Computed values

According to GGA-PBEsol, S on the Se site in tetragonal NpOSe (No. 129) (1-in-8 replacement) (remark: doubtful) has a density of states within about 0.4 eV of the Fermi level of 1.684 states/eV per atom and a spin polarisation near the Fermi level of 98.56 %.
At the SCAN+rVV10 level, Sn on the Sb site in orthorhombic ordered AlAs<sub>0.75</sub>Sb<sub>0.25</sub> (No. 38) (1-in-4 replacement) (remark: doubtful: it includes the strain energy of another functional's geometry) shows a substitution energy of 1.21 eV.
According to SevenNet-l3i5 (machine-learned potential), monoclinic Ag<sub>3</sub>Au<sub>5</sub>Sn<sub>8</sub> (No. 12) has a transverse speed of sound in a polycrystal of 1.196 km/s and an elastic Debye temperature of 140.1 K.
At the HISS level, the (100) surface of tetragonal CaMnSb<sub>2</sub> (No. 129) (thickness t = 6.4 Å) (remark: not the ground state) shows a density of states within about 0.2 eV of the Fermi level of 0.428 states/eV per atom, a spin polarisation near the Fermi level of 31.12 % and a largest spin moment on one atom of 3.862 μB.
According to r2SCAN+rVV10, the (110) surface of cubic VMnRuCo (No. 216) (thickness t = 8.2 Å) (remark: doubtful) has a density of states within about 0.2 eV of the Fermi level of 0.685 states/eV per atom, a spin polarisation near the Fermi level of -21.30 % and a largest spin moment on one atom of 3.971 μB.
At the GGA-PBEsol level, Sn on the Al site in cubic Laves phase LaAl<sub>2</sub> (No. 227) (1-in-32 replacement) shows a density of states within about 0.4 eV of the Fermi level of 0.579 states/eV per atom.
At the SG4 level, orthorhombic V<sub>4</sub>Pd (No. 69) (remark: doubtful: it includes the strain energy of another functional's geometry) shows a formation energy of -0.09 eV per atom.
According to PET-OMat-S (machine-learned potential), the (100) surface of orthorhombic Pd<sub>3</sub>In<sub>2</sub>Sb (No. 63) (thickness t = 12.2 Å) has a surface energy of 0.78 J/m².
At the GGA-PBEsol level, a neutral Be vacancy (12-fold site) in Be12Nb (I4/mmm) (52-atom cell) shows a density of states within about 0.4 eV of the Fermi level of 0.203 states/eV per atom.
According to HSE, the (0001) surface of rhombohedral Ta<sub>2</sub>W<sub>5</sub> (No. 166) (thickness t = 19.3 Å) (remark: doubtful: it includes the strain energy of another functional's geometry) has a surface energy of 3.85 J/m².
According to GGA-PBEsol, Cu3AgP4Se4 (Pm) has a formation energy of -0.10 eV per atom.
At the SCAN+rVV10 level, the (10-10) surface of rhombohedral SrNiCu<sub>2</sub> (No. 166) (thickness t = 7.1 Å) shows a density of states within about 0.2 eV of the Fermi level of 0.530 states/eV per atom.
According to HSE, Al on the Ni site in rhombohedral Ni<sub>3</sub>C (No. 167) (with 4.17% aluminum) has a density of states within about 0.4 eV of the Fermi level of 0.327 states/eV per atom.
According to optB88-vdW, Pb on the Al site in 211 MAX phase Ta<sub>2</sub>AlC (1-in-8 replacement) has a density of states within about 0.4 eV of the Fermi level of 0.350 states/eV per atom.
According to HSE06+D3, a two-dimensional structure of rhombohedral SiP (No. 160) (thickness of 4 layers) has a theoretical band gap of 1.30 eV. As measured, bulk SiP (Cmc21) has a band gap of 1.71 eV.
According to GGA-PBEsol, monoclinic Fe<sub>2</sub>Pt<sub>4</sub>Pd<sub>3</sub> (No. 12) has a density of states within about 0.2 eV of the Fermi level of 0.939 states/eV per atom, a spin polarisation near the Fermi level of -23.04 % and a largest spin moment on one atom of 3.223 μB.
At the r²SCAN level, neutral K on the Cs site in monoclinic CsKO (No. 12) (36-site supercell, all Δμ = 0 relative to the elemental phases) (remark: doubtful: it relaxed to a cell whose proportions differ from the given one's by over 8%) shows a formation energy of 0.08 eV.
According to HSE, the (10-11) surface of MgCrO3 (R-3) (8.2 Å film) has a largest spin moment on one atom of 2.458 μB.
At the GGA-PBEsol level, tetragonal ordered Sr<sub>0.5</sub>Ca<sub>0.5</sub>Co<sub>2</sub>N<sub>2</sub> (No. 97) shows a theoretical band gap of 0.00 eV.
At the DD-RSH-CAM level, monoclinic ordered Cs<sub>0.5</sub>K<sub>0.5</sub>AlTe<sub>2</sub> (No. 5) shows a theoretical band gap of 3.20 eV.
According to LDA, monoclinic Li<sub>3</sub>SbO<sub>4</sub> (No. 13) has a theoretical band gap of 3.31 eV.
At the HSE level, the (110) surface of tetragonal MgSc<sub>2</sub>Co (No. 123) (thickness t = 4.4 Å) shows a theoretical band gap of 0.00 eV.
According to HSE, Pd substituting for Ru (next to 8 Ru and 4 Ti) in TiTaRu6 (P4/mmm) (1 in 24) has a density of states within about 0.4 eV of the Fermi level of 0.783 states/eV per atom.
According to vdW-DF2, a neutral Ti vacancy in Ti2ZnAl3 (P63/mmc) (36-atom cell) has a density of states within about 0.4 eV of the Fermi level of 0.655 states/eV per atom.